{"compound": "Li2Cd3O4", "space_group": "C2/m", "method": "HSE06", "computed band gap [eV]": 1.59}
{"compound": "In24IrAs7Se48", "space_group": "P1", "method": "r2SCAN+rVV10", "computed band gap [eV]": 0.84}
{"compound": "In3AlP4", "space_group": "P-43m", "method": "HSE06", "computed band gap [eV]": 2.02, "expt.": "In3AlP4 (alloy, P63mc): band gap 2.05 eV (nanostructure, 300 K, cathodoluminescence)"}
{"compound": "MgGeTeO6", "space_group": "P42nm", "method": "r2SCAN", "computed band gap [eV]": 1.97}